Simulation summary

In the lab, BaSnO3 (Pm-3m) shows a smallest direct gap of 3.5 eV (single crystal, onset of direct absorption, approximate, ellipsometry). B3LYP gives cubic BaSnO3 in Pm-3m a computed least direct gap of 2.81 eV.

In experiments on GaN (P63mc), the band gap is 3.39 eV (300 K). r2SCAN gives hexagonal gallium nitride a computed least direct gap of 2.31 eV.

Experiment gives SrTa2O6 (Pnma) a band gap of 4.4 eV (orthorhombic). HSE06 predicts that α-strontium metatantalate (geometry optimized with r2SCAN) has a computed least direct gap of 4.86 eV.

Experimentally, ZnGeP2 (I-42d) has a smallest direct gap of 2.39 eV (300 K, reflectance spectra). HSEsol gives chalcopyrite zinc germanium phosphide in I-42d a computed least direct gap of 1.91 eV.

In the lab, CdGeAs2 (I-42d) shows a band gap of 0.57 eV. PBE0 predicts that chalcopyrite cadmium germanium arsenide in I-42d has a computed least direct gap of 1.00 eV.

r²SCANh gives Cs2Hg3I8 in Cm a computed least direct gap of 2.74 eV.

an optimally tuned hybrid with spin-orbit coupling predicts that CsCdAuS2 in Cmme (on the r2SCAN+rVV10 structure) has a computed least direct gap of 3.64 eV.

Experiment gives Sb2Te2Se (R-3m) a band gap of 0.34 eV (296 K, optical transmission). vdW-DF2 predicts that tetradymite-type Sb₂Te₂Se has a computed least direct gap of 0.15 eV.

PBE predicts that orthorhombic barium orthosilicate in Pnma has a computed least direct gap of 4.75 eV.

PBE+D3 predicts that rhombohedral BaLiB₉O₁₅ in R-3c has a computed least direct gap of 5.77 eV.

Experimentally, TlHgCl3 (Pnma) has a band gap of 2.74 eV (single crystal, 292 K, optical absorption edge). r²SCANh gives orthorhombic TlHgCl₃ (thallium mercury chloride) in Pnma (lattice parameters and atomic positions from r2SCAN+rVV10) a computed least direct gap of 3.42 eV.

As measured, In2HgTe4 (I-4) has a band gap of 0.86 eV. HSE06 gives defect chalcopyrite In₂HgTe₄ a computed least direct gap of 1.31 eV.